Calculated properties

- cubic perovskite ZrBaO₃, biaxial ε_∥ = -1%, (110) plane: vdW-DF-C09 atomic volume 14.5 Å3/atom; vs measured: unstrained ZrBaO3 (Pm-3m): volume = 14.73 Å³/atom (diffraction)
- SrMnGe (P4/nmm): PBEsol atomic volume 23.7 Å3/atom; vs measured: volume = 24.26 Å³/atom (diffraction)
- calcium palladium aluminum germanide (CaPdAlGe) (R3m): vdW-DF2 atomic volume 22.5 Å3/atom
- As₂SO₂ (P1), P1 ordered phase, 67% dissimilar pairs: rev-vdW-DF2 (remark: doubtful: it relaxed to a cell whose proportions differ from the given one's by over 8%) atomic volume 20.1 Å3/atom
- W₃NbSe₇Te (P3m1): r2SCAN+D3(BJ) atomic volume 21.5 Å3/atom
- Ni₂SSe (P4̄m2): SevenNet-0 (machine-learned potential) atomic volume 17.3 Å3/atom
- Co3CuAl4 (P2/m), +3.6% uniaxial strain along [001]: r²SCAN atomic volume 12.1 Å3/atom
- calcium magnesium oxide (CaMgO₄) (P2₁/c), P1̄ ordered phase, 67% dissimilar pairs: HSE06 atomic volume 11.1 Å3/atom
- AuZn₅ intermetallic (P2₁/m): PET-OMAD-S (machine-learned potential) (remark: doubtful: it relaxed to a cell whose proportions differ from the given one's by over 8%) atomic volume 14.4 Å3/atom
- In₄Sb₂Se₉ (Cm): LDA atomic volume 25.2 Å3/atom
- CsRbK2Pt2Te4 (C2), +0.5% biaxial strain in the (010) plane: HSE06 atomic volume 35.6 Å3/atom
- YNiMn (Pmma): TM atomic volume 17.1 Å3/atom
- Ta₂PtTe₅Se (Cm): optB88-vdW atomic volume 28.2 Å3/atom
- Ba₆ZnAu intermetallic (I4/mmm): HSE06 atomic volume 49.4 Å3/atom
- InB₂NSb₂ (P3m1): HSE06 atomic volume 17.4 Å3/atom
- titanium gallium carbide (Ti₃GaC) (Pm3̄m): PBEsol atomic volume 14.0 Å3/atom
- Ba6SSe3Te2 (C2/m), -1.6% biaxial strain in the (100) plane: HSE06 atomic volume 37.2 Å3/atom
- Zn₃Hg₃Se₄Te₂ (P3m1), biaxial ε_∥ = +1%, (0001) plane: PBEsol atomic volume 27.6 Å3/atom
- La2MnCo3P4 (P-4m2): r²SCAN atomic volume 15.1 Å3/atom
- Zr₂Fe₂In intermetallic (P4/mbm): MACE-MPA-0 (machine-learned potential) atomic volume 17.4 Å3/atom
- In₂S₂Se (R3̄m): rev-vdW-DF2 atomic volume 23.5 Å3/atom
- Hf3Nb (Cmcm): PET-OMat-S (machine-learned potential) atomic volume 21.4 Å3/atom
- strontium zirconium titanium oxide (Sr₂ZrTiO₆) (P2₁/c): SevenNet-0 (machine-learned potential) atomic volume 13.3 Å3/atom
- silver zinc telluride (AgZnTe₂) (Aem2): PET-OMAD-S (machine-learned potential) atomic volume 29.0 Å3/atom
- LuB12 (Fm-3m): r2SCAN+D3(BJ) atomic volume 7.8 Å3/atom
- BeMn3Te4 (P-4m2), +2.25% uniaxial strain along [110]: PBEsol atomic volume 27.5 Å3/atom
- Hf₂OsIn intermetallic (P4/mmm): HSE06 atomic volume 19.8 Å3/atom
- MoPd₇ intermetallic (I4/mmm): MEAM (force field) atomic volume 14.8 Å3/atom
- MgB₂Se₄ (I4/m): SevenNet-l3i5 (machine-learned potential) atomic volume 21.5 Å3/atom
- CH4N2Se (P4/nmm), at 2 GPa: r2SCAN+D3(BJ) atomic volume 10.8 Å3/atom
- Cs2SiF6 (Fm-3m): r²SCAN atomic volume 19.3 Å3/atom; vs measured: volume = 19.52 Å³/atom (diffraction)
- NbMo₅Ir₂ intermetallic (P4̄m2): SevenNet-l3i5 (machine-learned potential) atomic volume 16.0 Å3/atom